Simulation summary

With DFT (PBEsol), we obtain for cubic MoYRa2O6 [No. 225] (+1.5% biaxial strain in (001), no Poisson relaxation) a near-Fermi-level density of states (DOS, window half-width ≈ 0.2 eV) of 0.367 states/eV per atom, a strain energy E_s of 7.318 meV atom⁻¹ and an average in-plane normal stress (+ tensile, − compressive) of 4.990 GPa.
Calculations on orthorhombic Y2S2Se [No. 71] with r2SCAN meta-GGA (remark: without LO-TO splitting) yield a top zone-centre optical mode of 309 cm^-1.
With B3LYP, we obtain for trigonal Na3F2Cl [No. 164] a calculated minimum direct band gap of 5.541 eV.
Calculations on NaLiH2S2 [C2] with DFT (PBEsol) yield a direction-averaged hole mass m_h (harmonic mean) of 1.553 m_e.
Calculations on trigonal EuMg2As2 [No. 164] with DFT (PBEsol) yield an E_form of -0.97 eV per atom.
With DFT (PBEsol), we obtain for monoclinic Sn2Pb3HgTe6 [No. 12] a near-Fermi-level density of states (DOS, window half-width ≈ 0.4 eV) of 0.276 states/eV per atom.
Calculations on ErGeS [P4/nmm] with LDA (VWN) yield a near-Fermi-level density of states (DOS, window half-width ≈ 0.2 eV) of 3.953 states/eV per atom, a spin polarization near the Fermi level of -87.47 % and a largest atomic spin magnetic moment of 2.534 μ_B.
With AM05, we obtain for Hf2TaN3 [C2/m] a near-Fermi-level density of states (DOS, window half-width ≈ 0.4 eV) of 0.320 states/eV per atom.
Calculations on Sr2PtCoSi2 [P-4m2] with HSE12s yield a calculated E_gap of 0.00 eV.
Calculations on rhombohedral Au3Sr2Ge [No. 166] (+1.5% biaxial strain in (0001), no Poisson relaxation) with MACE-MPA-0 (machine-learned potential) (remark: without LO-TO splitting) yield a top zone-centre optical mode of 116 cm^-1.
With B3LYP, we obtain for monoclinic ZnAg2GeSeS3 [No. 8] (remark: doubtful: it includes the strain energy of another functional's geometry) an excess enthalpy over a mechanical mixture of I-42m Ag2ZnGeS4 and I-42m Ag2ZnGeSe4 of 4.419 meV atom⁻¹.
With PET-OMat-S (machine-learned potential), we obtain for tetragonal GaIr2Hf [No. 139] (under biaxial strain of -0.8% in the (001) plane) a lowest zone-centre optic mode frequency (negative when imaginary) of 115.7 cm^-1.
Calculations on hexagonal ordered Mg0.75Zn0.25O [No. 187] (+1.5% biaxial strain in (0001), no Poisson relaxation) with LAK yield a calculated E_gap of 3.03 eV.
With DFT-LDA, we obtain for tetragonal Ga3Al3Ni4V2 [No. 139] a near-Fermi-level density of states (DOS, window half-width ≈ 0.4 eV) of 0.529 states/eV per atom.
Calculations on NaLiMgCl4 [P2/m] with r2SCAN meta-GGA yield a conduction-band effective mass of 0.42 m_e.
Measurements on LiNbO3 (R3c) find a smallest direct gap of 3.8 eV (single crystal, optical absorption). Calculations on trigonal lithium niobate with HSE06 hybrid DFT yield a calculated minimum direct band gap of 5.103 eV.
Calculations on monoclinic AlInPSb [No. 8] with r2SCAN meta-GGA yield a calculated E_gap of 1.00 eV.
With DFT-LDA, we obtain for orthorhombic LaBrI2 [No. 63] a direction-averaged hole mass m_h (harmonic mean) of 0.636 m_e.
With r2SCAN meta-GGA, we obtain for Sn3Mg3S5Te [P3m1] a ρ of 3.447 g/cm^3, a ⟨d_NN⟩ of 2.583 Å, an a of 4.034 Å, a unit-cell edge length c of 24.51 Å and an average distance from the Sn site to its 4 nearest neighbors of 2.946 Å.
Calculations on Ca4Co [Pm-3m] with r2SCAN meta-GGA yield a near-Fermi-level density of states (DOS, window half-width ≈ 0.2 eV) of 0.704 states/eV per atom.
Calculations on half-Heusler TiCoSb [F-43m] (+2.4% biaxial strain in the (001) plane) with GW (G0W0 from PBE) yield a calculated E_gap of 1.33 eV.
With WC, we obtain for orthorhombic Au2Sr2AsPO8 [No. 38] a cell volume per atom of 14.5 Å³ per atom.
Calculations on monoclinic InSiTe2S [No. 5] (at p = 1 GPa) with r2SCAN+D3(BJ) yield a calculated minimum direct band gap of 1.151 eV.
Measurements on BN (rhombohedral, ABC stacking, R3m) at ambient pressure find a highest zone-centre phonon of 1366 cm⁻¹ (powder, Raman spectroscopy). Calculations on r-boron nitride [No. 160] (at p = 1.5 GPa) with GFN1-xTB (tight binding) (remark: without LO-TO splitting) yield a top zone-centre optical mode of 1262 cm^-1.